Calculated properties

## aluminum nitride AlN in P42/mnm
BEEF-vdW results
calculated widest gap near the Fermi level: 3.923 eV
calculated gap between filled and empty levels: 3.923 eV
experiment: AlN (2H, P63mc): band gap 6.05 eV (direct)

## MgGeNb2O8 in Cm, neutral O vacancy (site 4 of 8), 36-atom cell
HSE06 hybrid DFT results
calculated widest gap near the Fermi level: 3.136 eV
calculated gap between filled and empty levels: 1.637 eV

## Ba3MoO6 in R-3
HSE06 hybrid DFT results
calculated widest gap near the Fermi level: 3.806 eV
calculated gap between filled and empty levels: 3.806 eV

## cadmium zinc sulfide Cd5ZnS6 in Pm, neutral Cd monovacancy (V_Cd) (site 2 of 5), supercell size: 24 atoms
DFT-LDA results
calculated widest gap near the Fermi level: 0.965 eV
calculated gap between filled and empty levels: 0.000 eV

## Si3Ge2Sn in Pmm2
HSE06 hybrid DFT results
calculated widest gap near the Fermi level: 0.625 eV
calculated gap between filled and empty levels: 0.625 eV

## ordered Sc0.4In0.6N in R3m
DD-r2SCANH results
calculated widest gap near the Fermi level: 2.041 eV
calculated gap between filled and empty levels: 2.041 eV

## zincblende Si0.5Ge0.5, Nb dopant on a Si site (Nb_Si), 1 in every 27 substituted
r2SCAN meta-GGA results
calculated widest gap near the Fermi level: 0.266 eV
calculated gap between filled and empty levels: 0.000 eV
experiment: Si0.5Ge0.5 (alloy, amorphous): optical gap 1.45 eV (film, hydrogenated a-Si,Ge:H, about 50 at.% Ge, glow discharge, Tauc plot)

## sodium zinc oxide NaZn15O16 in I-43m
rev-vdW-DF2 results
calculated widest gap near the Fermi level: 0.856 eV
calculated gap between filled and empty levels: 0.000 eV

## LaCoPoO6 in P312, neutral O monovacancy (V_O), supercell size: 27 atoms
HSE06 hybrid DFT results
calculated widest gap near the Fermi level: 2.065 eV
calculated gap between filled and empty levels: 2.065 eV

## KFeSSe in P2, neutral S monovacancy (V_S), supercell size: 32 atoms
HISS results
calculated widest gap near the Fermi level: 2.374 eV
calculated gap between filled and empty levels: 2.374 eV
net spin moment of the cell: 0.000 μB
largest spin moment on one atom: 3.768 μB

## In4P3Sb in R3m, neutral P-on-Sb antisite, 32-atom cell
HISS results
calculated widest gap near the Fermi level: 0.455 eV
calculated gap between filled and empty levels: 0.455 eV

## strontium silver vanadium oxide SrAgVO4 in P21/m, neutral vanadium-on-Sr antisite defect, supercell size: 28 atoms
DSH results
remark: doubtful: the moment doesn't fit the electron count, so bands are partly filled on this k-mesh
calculated widest gap near the Fermi level: 2.473 eV
calculated gap between filled and empty levels: 0.000 eV
net spin moment of the cell: 2 μB
largest spin moment on one atom: 1.525 μB

## lead hafnium tin oxide Pb2HfSnO6 in R3, Al dopant on a Pb site (Al_Pb) (site 1 of 2), 1 in every 6 substituted
DFT (PBEsol) results
calculated widest gap near the Fermi level: 1.244 eV
calculated gap between filled and empty levels: 0.128 eV

## angelellite (Fe4As2O11) in P-1, neutral Fe vacancy (site 2 of 2), 34-atom cell
HSE06 hybrid DFT results
remark: not the ground state
calculated widest gap near the Fermi level: 1.275 eV
calculated gap between filled and empty levels: 1.275 eV
net spin moment of the cell: 32 μB
largest spin moment on one atom: 4.153 μB

## Pb7S5Se2 in R-3m, neutral Se vacancy, 42-atom cell
DFT-LDA results
calculated widest gap near the Fermi level: 0.279 eV
calculated gap between filled and empty levels: 0.279 eV

## In5Ga3P6Sb2 in Fmm2, neutral Sb vacancy, 32-atom cell
HSE06 hybrid DFT results
remark: doubtful: the run may have ended in a false, metastable or unconverged electronic or spin state
calculated widest gap near the Fermi level: 0.784 eV
net spin moment of the cell: 0.000 μB
largest spin moment on one atom: 0.000 μB

## potassium arsenide KAs2 in C2/m
SOGGA results
calculated widest gap near the Fermi level: 0.288 eV
calculated gap between filled and empty levels: 0.288 eV

## hafnium tin selenide Hf4SnSe10 in C2/m, neutral Se monovacancy (V_Se) (site 2 of 5), supercell size: 30 atoms
HSE06+D3(BJ) results
calculated widest gap near the Fermi level: 0.302 eV
calculated gap between filled and empty levels: 0.182 eV

## wurtzstannite Cu2ZnGeS4, Si dopant on a S site (Si_S) (site 1 of 3), 1 in every 16 substituted
RS-DDH results
calculated widest gap near the Fermi level: 1.097 eV
calculated gap between filled and empty levels: 1.097 eV
experiment: undoped Cu2ZnGeS4 (wurtz-stannite, Pmn21): band gap 2.07 eV (indirect, E parallel to a, extrapolated to 0 K, polarised optical absorption)

## CdZn7Se2Te6 in Pmm2, neutral Cu interstitial, 32-atom cell
HSE06 hybrid DFT results
calculated widest gap near the Fermi level: 1.718 eV
calculated gap between filled and empty levels: 0.000 eV

## BiInSb2Te6 in P1, neutral Te monovacancy (V_Te) (site 6 of 6), supercell size: 30 atoms
HSE06+D3(BJ) results
calculated widest gap near the Fermi level: 0.405 eV
calculated gap between filled and empty levels: 0.405 eV

## GeS2 in Pc, Br dopant on a S site (Br_S) (site 7 of 12), 1 in every 24 substituted
DFT-LDA results
calculated widest gap near the Fermi level: 0.852 eV
calculated gap between filled and empty levels: 0.000 eV
experiment: undoped GeS2 (phase not stated): band gap 3.4 eV

## ordered Ge0.8Si0.2 in Cm, Sn dopant on a Si site (Sn_Si) (site 2 of 2), 1 in every 6 substituted
HISS results
calculated widest gap near the Fermi level: 1.266 eV
calculated gap between filled and empty levels: 1.266 eV
experiment: undoped Ge0.8Si0.2 (diamond, random alloy, Fd-3m): band gap 0.85 eV (300 K)

## Mg7NiO8 in P4/mmm
HISS results
calculated widest gap near the Fermi level: 4.734 eV
calculated gap between filled and empty levels: 4.734 eV
largest spin moment on one atom: 1.772 μB

## wurtzite BeO in P63mc, P substituting for O, 6.25% P
HSE06 hybrid DFT results
calculated widest gap near the Fermi level: 4.266 eV
calculated gap between filled and empty levels: 1.889 eV
net spin moment of the cell: 1 μB
largest spin moment on one atom: 0.348 μB
experiment: undoped BeO (P63mc): band gap 10.6 eV

## calcium tin oxide Ca2SnO4 in Pbam, Si dopant on a Sn site (Si_Sn), 1 in every 4 substituted
HSE06 hybrid DFT results
calculated widest gap near the Fermi level: 4.484 eV
calculated gap between filled and empty levels: 4.484 eV
experiment: undoped Ca2SnO4 (Pbam): band gap 5.05 eV

## KCr5Se8 in C2/m, neutral Se vacancy (site 4 of 4), 28-atom cell
HSE06 hybrid DFT results
calculated widest gap near the Fermi level: 0.495 eV
calculated gap between filled and empty levels: 0.495 eV
net spin moment of the cell: 32 μB
largest spin moment on one atom: 3.615 μB

## MgGe2O5 in C2/c
DD-PBE0 results
calculated widest gap near the Fermi level: 5.716 eV
calculated gap between filled and empty levels: 5.716 eV

## SrCaNI in R3m, neutral Sr-on-Ca antisite defect (Sr_Ca), supercell size: 28 atoms
HSE06 hybrid DFT results
calculated widest gap near the Fermi level: 3.080 eV
calculated gap between filled and empty levels: 3.080 eV

## Zn6S5Se in P1
r2SCAN meta-GGA results
calculated widest gap near the Fermi level: 2.169 eV
calculated gap between filled and empty levels: 2.169 eV

## 2H-WSe2 in P63/mmc, Li dopant on a W site (Li_W), 1 in every 18 substituted
HSE06+D3(BJ) results
calculated widest gap near the Fermi level: 0.550 eV
largest spin moment on one atom: 0.118 μB
experiment: undoped WSe2 (P63/mmc): band gap 1.2 eV (indirect)

## beta-Si3N4, Ir dopant on a Si site (Ir_Si), 1 in every 18 substituted
HISS results
calculated widest gap near the Fermi level: 2.418 eV
calculated gap between filled and empty levels: 2.418 eV
net spin moment of the cell: 1 μB
largest spin moment on one atom: 0.425 μB
experiment: undoped Si3N4 (amorphous): band gap 5.0 eV (stoichiometric)